Simulation summary

CdTe, uniaxial strain ε = +1.2% along [111] by HSE => calculated band gap 1.2 eV; vs expt.: unstrained CdTe (sphalerite, F-43m): band gap = 1.5 eV (at Γ)
BeGeAs₂ [R3m] by GGA-PBEsol => ΔH_f -0.1 eV/atom
TiSi₂O₆ [C2/c] by GGA-PBEsol (remark: doubtful) => direction-averaged hole mass m_h (harmonic mean) 2.170 mₑ
RbMgInP2 [P-4m2] by GGA-PBE => volume 32 Å3/atom
EuIn2Si2 [P4mm], +2.4% uniaxial strain along [001] by GGA-PBEsol => a 4.359 angstrom, c 7.290 angstrom, crystal density 5.248 g/cm^3, average distance from each atom to its closest neighbor 2.810 angstrom, distance from silicon to the closest atom in its first coordination shell 2.692 angstrom, longest Si–X distance (X = first-shell neighbor) 3.167 angstrom
KCl by SCAN => volume 31 Å3/atom; vs expt.: volume = 30.94 Å³/atom (diffraction)
Ta3VO10 [Pm], at 20 GPa by GLLB-SC (remark: doubtful) => effective mass of electrons 2.79 mₑ
L10 NiPt [P4/mmm] by GGA-PBEsol => volume 13 Å3/atom